Computed values

compound, space group, case, theory, remark, result, measured
(11-20) Li2F surface, "P-3m1, #164", 5.8 Å film, DFT-r2SCAN, -, N(E) within ~0.2 eV of E_F 0.142 states/eV per atom, -
MgZnO2, "R-3m, #166", "neutral zinc vacancy (V_{Zn}), under -1.5% of biaxial strain in the (0001) plane ({111} on the underlying cubic axes), 28-atom cell, from the pure elements", PET-OMat-S (machine-learned potential), -, energy of formation 4.51 eV, -
rutile TiO2, "P42/mnm, #136", "hafnium substitutional on titanium (Hf_{Ti}), 1 in 8", PET-OMAD-S (machine-learned potential), -, energy of substitution -1.10 eV, -
(110) rock-salt ScN surface, -, 9.6 Å film, BLYP, -, ionization potential 3.30 eV, -
(010) IrPtO4 surface, "Cmmm, #65", 9.7 Å film, DFT-PBE, -, specific surface energy 1.18 J/m^2, -
1T-VTe2, -, "2D form, 1 layer", r2SCAN+rVV10, -, magnetic moment 0.46 Bohr magnetons per atom, -
Sb2S2Te, C2/m, -, DFT-HSE06, -, calculated electronic band gap 1.10 eV, -
B1 HfN, -, "tin substitutional on hafnium (Sn_{Hf}), 25% Sn", WC, doubtful, N(E) within ~0.4 eV of E_F 0.346 states/eV per atom, -
trigonal Se, -, "iodine on a lattice site (I_{Se}), 1 in 27", r2SCAN+D3(BJ), -, energy of substitution 0.85 eV, -
KAg3Se2, C2/m, -, DFT-PBE, -, average bond length from Ag to its 9 closest atoms 2.956 Å, -
Hg3Bi2S2Cl8, C2/m, -, r2SCAN+D3(BJ), -, unit-cell parameter a 13.03 Å; unit-cell edge length b 7.428 Å; unit cell dimension c 9.296 Å; ρ_calc 5.677 g/cm3; avg. NN distance r_NN 2.586 Å; β (conventional cell) 117.2 degrees, "a = 12.938, b = 7.383, c = 9.261 Å (on the paper's own axes); Hg3Bi2S2Cl8 (monoclinic): density = 5.744 g/cm³ (calculated from X-ray cell)"
InGaPAs, "Pm, #6", -, DFT-PBE, doubtful: it includes the strain energy of another functional's geometry, ΔE_mix vs. Pmn21 In2PAs and Pmn21 Ga2PAs 15.04 meV per atom, -
CsCl-type MnZn, -, "neutral manganese vacancy (V_{Mn}), 32-atom cell, Zn-rich", DFT-PBE, -, energy of formation 0.50 eV, -
Ce2NiSi3, P-6m2, "(11-20) surface, 4.0 Å film", DFT-PBEsol, -, avg. NN distance r_NN 2.451 Å; film thickness t from the outermost nuclear positions 2.383 Å; separation of the closest pair of atoms 2.279 Å, -
rhombohedral graphite (C), "R-3m, #166", "oxygen on a lattice site (O_{C}), 1 in 32", PBE0@PBE, doubtful, calculated widest band gap in the vicinity of the Fermi level 1.395 eV, "undoped C (diamond, Fd-3m): band gap = 5.3 eV (0 K)"
(001) face-centered cubic Ru surface, -, 16.9 Å film, EAM (force field), -, specific surface energy 2.87 J/m^2, -